According to DFT (r2SCAN), YFe$_4$Si$_2$ (#136) (remark: doubtful: it relaxed to a cell whose proportions differ from the given one's by over 8%) has a heat of formation of -0.37 eV per atom. According to DFT (r2SCAN), the VW(001) surface (#74) (d$_{slab}$ = 8.7 Å) has an average nearest-neighbor distance of 2.618 angstrom, a film thickness (nucleus to nucleus) of 6.454 angstrom and a shortest nearest-neighbor distance of 2.606 angstrom. At the BLYP level, RhNi$_4$Cu$_{15}$ (#123) shows a DOS within ~0.4 eV of E$_F$ of 0.725 states/eV per atom. At the DFT (r2SCAN) level, a neutral Sc antisite on the Ru site in ScRu$_2$Ga$_2$ (#127) (30-site supercell) shows a DOS within ~0.4 eV of E$_F$ of 0.478 states/eV per atom. According to TASK, a Te-on-I substitution in a sheet of InPbClI$_2$ (25% Te substitution) has a max. atomic spin moment m$_s$ of 0.260 Bohr magnetons. According to vdW-DF2, a neutral Al vacancy (site 1 of 2) in Sr3Al2Hf3O12 (R3) (40-atom cell) has a total magnetic moment per cell of 3 Bohr magnetons and a max. atomic spin moment m$_s$ of 0.652 Bohr magnetons. According to HISS, FeRuCoNi (#69) has a calculated band gap E$_g$ of 0.00 eV. At the MACE-MPA-0 (machine-learned potential) level, ErSF (#129) (remark: not the ground state) shows a volume per atom of 16.1 Å^3/atom. As measured, it has a volume of 15.94 Å³/atom (diffraction). According to DFT-PBEsol, Yb$_2$Co$_3$NiSi$_4$ (#21) has a volume per atom of 14.1 Å^3/atom. At the DFT (LDA) level, MoO$_2$Cl$_2$ (#9) (remark: doubtful) shows an electron effective mass m* of 1.36 m_e. According to DFT (r2SCAN), Ca$_5$Ir$_3$S$_9$O$_3$ (#189) (remark: doubtful) has a volume per atom of 20.0 Å^3/atom. According to optB88-vdW, the Ba$_2$Se$_3$(010) surface (#2) (d$_{slab}$ = 4.9 Å) has a VBM depth below vacuum of 4.23 eV. At the DFT (r2SCAN) level, a Si-on-Ga substitution (site 1 of 3) in ScGa$_3$Al$_3$N$_7$ (#160) (8.33% Si substitution) shows a calculated widest DOS gap near the Fermi level E$_F$ of 1.732 eV and a calculated electronic gap between occupied and empty levels of 0.000 eV. At the hybrid DFT (HSE06) level, Hg substituting for Cd (site 6 of 6) in CdS (Cm) (1 in 18) shows a ΔE$_{sub}$ of 1.08 eV. At the vdW-DF level, the Zr$_2$Ni$_2$Sn(100) surface (#136) (d$_{slab}$ = 7.0 Å) shows a DOS within ~0.2 eV of E$_F$ of 0.914 states/eV per atom. According to SCAN+rVV10, Sc$_3$MoO$_6$ (#148) has a calculated widest DOS gap near the Fermi level E$_F$ of 1.589 eV and a calculated electronic gap between occupied and empty levels of 1.589 eV. At the HSEsol level, the Mg$_8$La(110) surface (#139) (d$_{slab}$ = 6.8 Å) shows an E$_{vac}$ − E$_F$ of 3.42 eV. According to DFT-PBEsol, the Pd$_7$Cu$_5$(100) surface (#12) (d$_{slab}$ = 10.8 Å) has a DOS within ~0.2 eV of E$_F$ of 1.379 states/eV per atom. At the vdW-DF2 level, the neutral Zn vacancy (9-fold site) in Zn$_{13}$Al$_2$ (#166) (30-site supercell) shows a DOS within ~0.4 eV of E$_F$ of 0.314 states/eV per atom. According to HISS, the neutral Hf vacancy (site 1 of 3) in YHf$_5$N$_6$ (#12) (36-site supercell) has a DOS within ~0.4 eV of E$_F$ of 0.168 states/eV per atom. According to DFT (r2SCAN), Cu substituting for Zn (site 2 of 2) in MgZn7O8 (I-4m2) (1 in 14) has a strong optical absorption onset E$_{onset}$ at 10 μm⁻¹ of 2.838 eV, a reflectance at 589 nm of 12.65 %, a refractive index at 589 nm of 2.028, a 589 nm extinction coefficient of 0.344, a refractive index at 193 nm of 1.972 and a 193 nm extinction coefficient of 0.431. At the vdW-DF-C09 level, Ca$_2$LaTaO$_6$ (#12) shows a calculated smallest valence-to-conduction band gap at the same k-point of 3.562 eV. At the DFT (r2SCAN) level, Pt$_3$Pd$_2$ (#139) shows a cell parameter a of 2.773 angstrom, a cell length c of 19.64 angstrom, a mass density of 17.55 g/cm3, an average nearest-neighbor distance of 2.773 angstrom and a shortest nearest-neighbor distance of 2.773 angstrom. At the MACE-MPA-0 (machine-learned potential) level, hexagonal YGaO$_3$ (#185) shows a volume per atom of 12.7 Å^3/atom. At the PBEsol+D3(BJ) level, the SbP$_5$(001) surface (#11) (d$_{slab}$ = 5.4 Å) shows a CBM depth below vacuum of 4.29 eV. At the DFT (r2SCAN) level, the (001) surface of K2CdGeSe4 (I-42m) (13.6 Å film) shows a VBM depth below vacuum of 5.58 eV. At the r2SCAN+SOC level, a Nb-on-Zr substitution in Hf$_2$Zr$_2$Al$_3$ (#191) (site fraction 1/12) shows a DOS within ~0.4 eV of E$_F$ of 0.525 states/eV per atom. At the PET-MAD-S 1.6 (machine-learned potential) level, Ag$_2$GaAl$_6$ (#12) (remark: doubtful) shows a bulk modulus B$_0$ of 94 GPa. According to DFT-PBEsol, the (100) surface of Nb6PtGa (I4/mmm) (11.9 Å film) has an E$_{vac}$ − E$_F$ of 4.67 eV. At the r2SCAN+D4 level, the neutral Si vacancy in Cs$_2$ZnSi (#63) (32-site supercell) shows a total magnetic moment per cell of 1.991 Bohr magnetons and a max. atomic spin moment m$_s$ of 0.067 Bohr magnetons. According to hybrid DFT (HSE06), Co$_4$Ni$_3$Pt$_3$ (#65) has a calculated band gap E$_g$ of 0.00 eV. At the hybrid DFT (HSE06) level, the CaLa$_4$Ag$_5$(110) surface (#123) (d$_{slab}$ = 5.2 Å) (remark: doubtful: it includes the strain energy of another functional's geometry) shows a surface energy of 0.75 J m-2.